First-principles data

| Crystal | Symmetry | Case | experimental value | Functional | Remark | Result |
|---|---|---|---|---|---|---|
| cubic ZrBaO3 | - | +1.5% biaxial strain in the (001) plane | unstrained ZrBaO3 (perovskite, Pm-3m): band gap = 5.0 eV (powder, optical spectroscopy) | PBE | - | theoretical band-gap energy 3.15 eV |
| Ag2S | Pn-3m | - | Ag2S (P21/c): volume = 17.97 Å³/atom (diffraction) | PET-MAD-S 1.6 (machine-learned potential) | - | atomic volume 26.6 Å³ per atom |
| MoSSe | - | sheet, +2.4% biaxial strain in its plane | - | Stillinger-Weber (force field) | - | lowest q = 0 optical phonon frequency ν_opt (minus sign if imaginary) 123.5 cm^-1 |
| Tl3Co | P42/mnm, No. 136 | - | - | PBE | - | DOS near EF (about ±0.4 eV) 0.552 states/eV per atom; spin polarization near EF -4.37 %; maximum site-projected spin moment 0.992 μ_B |
| AlCo2AuO4 | C2/m, No. 12 | - | - | r2SCAN | doubtful: it includes the strain energy of another functional's geometry | formation energy -1.21 eV/atom |
| ZnMgTe2 | R-3m, No. 166 | - | - | PET-MAD-S 1.6 (machine-learned potential) | - | atomic volume 25.2 Å³ per atom |
| MoWSe2Te2 | Imm2, No. 44 | +3% uniaxial strain along [001] | - | PBE+D3(BJ) | - | longest W–X distance (X = first-shell neighbor) 2.739 Å; average Poisson strain -0.521 % |
| CaCsH3 | Pm-3m, No. 221 | -1% biaxial strain in the (111) plane | - | PBEsol | - | average electron effective mass 0.42 m₀ |
| TaTiO4 | Cmmm, No. 65 | -3% uniaxial strain along [010] | - | r2SCAN | - | DOS near EF (about ±0.2 eV) 0.483 states/eV per atom; spin polarization near EF 77.42 %; maximum site-projected spin moment 0.591 μ_B |
| Ti2CaSrO6 | I-42m, No. 121 | at 6 GPa | - | HSEsol | - | theoretical lowest direct bandgap 3.748 eV |
| NbTa3Li2Ag2O12 | R3, No. 146 | - | - | PBEsol | - | formation energy -2.37 eV/atom |
| LuLaF6 | P2/m, No. 10 | - | - | PW91 | - | atomic volume 16.2 Å³ per atom |
| Al3Ga2Sc2N7 | Cm, No. 8 | - | - | PBEsol | doubtful | average electron effective mass 0.55 m₀ |
| AgF2H | R-3m, No. 166 | - | - | HSE06 | - | theoretical band-gap energy 3.71 eV |
| rock-salt VC | - | +2% biaxial strain in the (001) plane | unstrained VC (Fm-3m): volume = 9.14 Å³/atom (diffraction) | rev-vdW-DF2 | - | atomic volume 9.2 Å³ per atom |
| TaNbN2 | P-6m2 | - | - | PBEsol | doubtful | DOS near EF (about ±0.2 eV) 0.080 states/eV per atom |
| Ti2NiMnO6 | R3, No. 146 | - | - | PBEsol | not the ground state | atomic volume 10.1 Å³ per atom |
| CdZn2SnO4 | Pm, No. 6 | - | - | PBEsol | - | ρ_calc 6.443 g cm⁻³; average nearest-neighbour interatomic distance 2.025 Å; lattice parameter a 5.359 Å; lattice parameter b 3.337 Å; lattice constant c 6.195 Å; β (conventional cell) 97.84 deg |
| AlGa6InN8 | Pm, No. 6 | +1% biaxial strain in the (010) plane, other dimensions held | - | PBEsol | - | strain energy per atom 3.163 meV/atom; mean in-plane normal stress in the tension-positive convention 4.202 GPa |
| Zr2HfLa4O12 | R-3, No. 148 | +2% uniaxial strain along [11-20] | - | PBE | - | orientationally averaged effective hole mass (harmonic average) 1.099 m₀ |
| RuCoNiSi6 | P3m1 | -1% uniaxial strain along [1-100] | - | PBEsol | - | DOS near EF (about ±0.2 eV) 0.348 states/eV per atom; strain energy per atom 0.682 meV/atom; applied uniaxial stress (σ > 0 for tension) -1.536 GPa |
| HfSnSe4 | P2/m | on the lattice of HfPtSe4 | - | PBE+D3(BJ) | - | average nearest-neighbour interatomic distance 2.643 Å; average of the 6 shortest interatomic distances from the Sn site 2.687 Å |
| Nb2MgO6 | P42/mnm, No. 136 | - | Nb2MgO6 (Pbcn): optical gap = 4.2 eV (single crystal, 15 K, optical absorption edge) | HSE06@PBE | - | theoretical band-gap energy 4.06 eV |
| WNb2Ta2Si5 | R-3m, No. 166 | - | - | PET-OMat-S (machine-learned potential) | - | Hill-averaged shear modulus GH 48.48 GPa; Young's modulus E in the Hill approximation 131.5 GPa; second-order elastic constant C11 217.8 GPa; second-order elastic constant C12 99.90 GPa; second-order elastic constant C13 139.1 GPa; second-order elastic constant C33 179.3 GPa |